First-principles data

Within PET-MAD-S 1.6+D3(BJ) (machine-learned potential), trigonal Bi2O6Sr (P-31m, #162) is found to have a volume of 15.8 Å³/atom. When it is measured, the volume is 15.77 Å³/atom (diffraction).
orthorhombic Ca3Ge2O8Sr (Amm2, #38) was studied in r²SCAN, where its volume equals 12.1 Å³/atom.
Within r²SCAN, rhombohedral FeHfNi4 (R3m, #160) is found to have a volume of 12.4 Å³/atom.
Within GGA-PBEsol, orthorhombic F18Pb2SrZr3 (Immm, #71) is found to have a volume of 21.9 Å³/atom.
hexagonal BaZn (P6_3/mmc, #194) was studied in r²SCAN, where its volume equals 40.1 Å³/atom.
Cr5Ir4 (I4/mmm) was studied in MACE-MPA-0 (machine-learned potential), where its volume equals 13.2 Å³/atom.
monoclinic Mo2PtSe6 (C2/m, #12) was studied in rev-vdW-DF2, where its volume equals 21.6 Å³/atom.
baddeleyite-type FOSc was studied in PET-OMAD-S (machine-learned potential), where its volume equals 11.3 Å³/atom. Measurements on it find a volume of 11.46 Å³/atom (diffraction).
Within GGA-PBEsol, InGa5Al4P6Sb4 (C2) is found to have a volume of 24.0 Å³/atom.
monoclinic CdGa2In2Se4Te4Zn (C2, #5) was studied in r²SCAN, where its volume equals 30.4 Å³/atom.
monoclinic Fe12GaSn (P2/m, #10) was studied in r²SCAN, where its volume equals 12.4 Å³/atom.
Within r²SCAN, orthorhombic Cu2GaIn3Te8 (F222, #22) is found to have a volume of 32.3 Å³/atom.
orthorhombic Bi2SSe2 (Pnma, #62) was studied in HSE, where its volume equals 28.1 Å³/atom.
rhombohedral Ba2BiO6Sb was studied in rMS-RPBEl, where its volume equals 16.2 Å³/atom. When it is measured, the volume is 15.66 Å³/atom (diffraction).
Within MACE-MPA-0 (machine-learned potential), orthorhombic Al3Cu2 (Fmmm, #69) is found to have a volume of 14.1 Å³/atom.
orthorhombic As2GeNi5 (Immm, #71) was studied in GGA-PBEsol, where its volume equals 12.5 Å³/atom.
Within r²SCAN, monoclinic Al3As2BP2 (Cm, #8) is found to have a volume of 19.3 Å³/atom.
Within GGA-PBEsol, rhombohedral Ta2W5 (R-3m, #166) is found to have a volume of 16.1 Å³/atom.
Cu4ZnCdGe2S4Te4 (P1) was studied in r²SCAN, where its volume equals 23.2 Å³/atom.
Within GGA-PBEsol, Cs4CaF5 (I4/m) is found to have a volume of 28.1 Å³/atom.
Within r²SCAN, monoclinic Cu2FeSc8 (C2/m, #12) is found to have a volume of 19.8 Å³/atom.
Within GGA-PBEsol, Co4Sb4TeS3 (P1) is found to have a volume of 17.5 Å³/atom.
Within GGA-PBEsol, monoclinic Ge2SiZr3 (C2/c, #15) is found to have a volume of 17.9 Å³/atom.
Pt6NiZn2 (Fmmm) was studied in GGA-PBEsol, where its volume equals 14.0 Å³/atom.